DFT results

PET-OMat-S (machine-learned potential) gives MoVC in P2$_1$/m, monoclinic (remark: without LO-TO splitting) a highest zone-center phonon frequency of 695 cm-1. PBEsol gives PtAl$_3$ in R-3m, rhombohedral (remark: without LO-TO splitting) a highest zone-center phonon frequency of 363 cm-1. PBEsol predicts that ZnGaAlS2O2 in C2 (remark: without LO-TO splitting) has a highest zone-center phonon frequency of 686 cm-1. PET-OMat-S+D3(BJ) (machine-learned potential) predicts that 3R-indium(II) selenide (shear strain of +1.12% between the [1-100] and [11-20] directions) (remark: without LO-TO splitting) has a highest zone-center phonon frequency of 221 cm-1. As measured, unstrained InSe (gamma (layered), R3m) has a highest zone-centre phonon of 227 cm⁻¹ (Raman).